Formula  Space group  System  Theory  Remark  Result  measured
CaAgBr4  I4/mcm  -  PBEsol  -  mean density of states in a window of roughly ±0.4 eV centred on E_F 0.335 states/eV per atom  -
SnSi8C  R3m, rhombohedral  -  r²SCAN  -  unit-cell parameter a 3.789 Å; unit cell dimension c 46.89 Å; volumetric mass density 3.038 g/cc; avg. NN distance r_NN 2.249 Å  -
Ir8Te5S7  P1  +2.4% biaxial strain in the (001) plane, other dimensions held  HSE06  doubtful  E_onset (α = 10 μm⁻¹) 1.195 eV; optical reflectivity at a wavelength of 589 nm 49.69 %; n at 589 nm 4.893; extinction coefficient at 589 nm 2.043; n at 193 nm 1.923; extinction coefficient at 193 nm 2.209  -
BaCaAl4Se4Te4  C222  +1.5% uniaxial strain along [010]  PET-OMAD-S (machine-learned potential)  -  average volume per atom 29.9 Å³ per atom  -
Lu2Pd3ZnSi4 (lutetium palladium zinc silicide)  P-4m2, tetragonal  -  PBEsol  -  G_Hill 47.58 GPa; Young's modulus (Voigt–Reuss–Hill average) 128.0 GPa; elastic stiffness coefficient c11 188.4 GPa; elastic stiffness coefficient c12 92.39 GPa; elastic stiffness coefficient c13 124.2 GPa; elastic stiffness coefficient c33 191.9 GPa  -
PdPtSi2S6  Cm, monoclinic  -  HSE06  -  calculated lowest direct bandgap 2.607 eV  -
ScPdCu3Ni intermetallic  R3m, rhombohedral  -  r²SCAN  -  unit-cell parameter a 4.813 Å; unit cell dimension c 11.87 Å; volumetric mass density 8.381 g/cc; avg. NN distance r_NN 2.540 Å; shortest Sc–neighbor distance in the first coordination shell 2.814 Å; first-shell Sc bond distance (max.) 2.984 Å  -
NaYCo4O8 (sodium yttrium cobalt oxide)  F-43m, cubic  -  PBEsol  -  electron effective mass m* 0.99 mₑ  -
M-carbon (C)  -  -  GFN1-xTB (tight binding)  -  average volume per atom 5.8 Å³ per atom  C (Fd-3m): volume 5.67 Å³/atom (diffraction)
TiMnIrGe (titanium manganese iridium germanide)  F-43m, cubic  -  MACE-MPA-0+D3(BJ) (machine-learned potential)  -  E_form -0.54 eV/atom  -
MnRhZn6 intermetallic  Fm-3m, cubic  -  PBEsol  -  mean density of states in a window of roughly ±0.2 eV centred on E_F 0.487 states/eV per atom; spin polarization near E_F -4.83 %; largest local magnetic moment (spin contribution) 2.532 Bohr magnetons  -
Sn2BiTeSe3  C2  -  SevenNet-0 (machine-learned potential)  -  E_form -0.35 eV/atom  -
Sr4Zr4O11 (strontium zirconium oxide)  Amm2, orthorhombic  -  v2-sregTM  doubtful: the gap is so narrow that the bands may be inverted  electron effective mass m* 0.64 mₑ  -
C2Cl4N3Sb  Cmcm, orthorhombic  -  r²SCAN  -  calculated energy gap 1.68 eV  -
L12 TiPd3  -  -  r²SCAN  -  elastic stiffness coefficient c44 118.2 GPa; Hill-averaged Poisson ratio 0.294; longitudinal wave speed c_L in a polycrystal 5.606 km/s; shear sound speed (polycrystalline) 3.026 km/s; θ_D from elastic constants 410.1 K  -
Nb4Ta3Mo2  P-3m1  on the lattice of Nb4W3Mo2  r2SCAN+SOC  doubtful  mean density of states in a window of roughly ±0.2 eV centred on E_F 0.962 states/eV per atom  -